1. A15 Nb₃Ir: HSE06 V/N 16.9 A^3/atom; vs experiment: volume = 16.89 Å³/atom (diffraction)
2. ordered PtS₁.₂₅Te₀.₇₅ (P3m1): LDA V/N 20.6 A^3/atom